First-principles data

## GeSi5C6 (space group P3m1), -1.5% biaxial strain in the (0001) plane
GFN1-xTB (tight binding) results
energy relative to the unstrained cell: 7.869 meV/atom
mean in-plane stress, positive in tension: -7.511 GPa

## Zn2SeTe (space group P3m1)
GW (G0W0@PBEsol) results
calculated smallest direct gap: 1.288 eV
experiment: ZnSe0.5Te0.5 (alloy, F-43m): band gap 2.12 eV

## AlLu4LiS8 (space group F-43m)
PBE+rVV10L results
calculated band gap: 1.26 eV

## Pb4C3Ge (space group P3m1)
PBE results
remark: doubtful: it includes the strain energy of another functional's geometry
energy of formation: 1.22 eV/atom

## TiSnO4 (space group I4_1/amd)
r2SCAN0 results
calculated smallest direct gap: 5.622 eV

## Al3B5N8 (space group Pm), at 2 GPa
PBE+D3(BJ) results
remark: doubtful
hole mass (harmonic mean over directions): 1.131 m_e

## CaMgV2O6 (space group Cmcm)
PBE+U results
net moment: 0.00 μB/atom

## Ni2Pd2SiGe3 (space group Pm), +1.5% uniaxial strain along [100]
MACE-MPA-0 (machine-learned potential) results
volume: 14.7 Å³/atom

## TiGe3O8 (space group Pmmm)
PBE results
calculated band gap: 1.16 eV

## SnGeO2 (space group Cmc2_1)
rev-vdW-DF2 results
mean electron mass: 0.45 m_e

## CuAu-I-type MnPt, -1% biaxial strain in the (110) plane
r2SCAN results
remark: not the ground state
density of states within about 0.2 eV of the Fermi level: 0.249 states/eV per atom
mean Fermi velocity: 9.488 10⁵ m/s
spin polarisation near the Fermi level: -7.00 %
largest spin moment on one atom: 4.009 μB
experiment: unstrained MnPt (P4/mmm): ordered moment 4.3 μB (for Mn, atomically ordered)

## 1T-HfS2 (space group P-3m1)
LDA results
calculated smallest direct gap: 1.528 eV

## LaPbAlNbO6 (space group F-43m)
PBE+SOC results
density of states within about 0.2 eV of the Fermi level: 0.568 states/eV per atom

## Pb5Se4Te (space group C2/m), at 0.5 GPa
CHGNet 0.3.0 (machine-learned potential) results
volume: 30.6 Å³/atom

## A15 PtNb3 (space group Pm-3n), at 4 GPa
PBEsol results
density of states within about 0.2 eV of the Fermi level: 1.183 states/eV per atom

## Mo3WS5Se3 (space group Cm), +2.4% biaxial strain in the (100) plane
r2SCAN+D3(BJ)-ATM results
calculated band gap: 0.70 eV

## Zr2ScKO6 (space group Pmm2), at 6 GPa
PBEsol results
lattice constant a: 3.447 Å
lattice constant b: 7.838 Å
lattice constant c: 4.942 Å
density: 4.508 g/cm³
mean distance to the nearest neighbour: 2.054 Å
shortest distance from Zr to its first shell of neighbours: 1.935 Å

## beta-Sn3N4
PBE results
remark: doubtful
elastic constant C44: 33.29 GPa
Poisson's ratio (Hill average): 0.353
Vickers hardness (empirical estimate): 5.231 GPa
longitudinal speed of sound in a polycrystal: 5.178 km/s
transverse speed of sound in a polycrystal: 2.466 km/s
elastic Debye temperature: 320.1 K
experiment: Sn3N4 (Fd-3m): Vickers hardness 11 GPa (load 1 N)

## NiCoRu (space group I4mm)
PBE results
calculated band gap: 0.00 eV

## OsK2Cl5Br (space group I4mm)
HSE06 results
calculated band gap: 0.00 eV

## Ta2WCrP4 (space group P3m1)
PBEsol results
calculated band gap: 0.00 eV

## SnSi7C8 (space group R3m)
PBEsol+D3 results
remark: doubtful: the gap is so narrow that the bands may be crossed or inverted
calculated smallest direct gap: 1.791 eV

## Fe3Ni4 (space group C2/m), -3% biaxial strain in the (100) plane
r2SCAN results
density of states within about 0.2 eV of the Fermi level: 0.790 states/eV per atom
spin polarisation near the Fermi level: -64.51 %
largest spin moment on one atom: 2.937 μB

## In2B3N5 (space group Fmm2), at 0.5 GPa
rev-vdW-DF2 results
remark: doubtful
mean electron mass: 0.56 m_e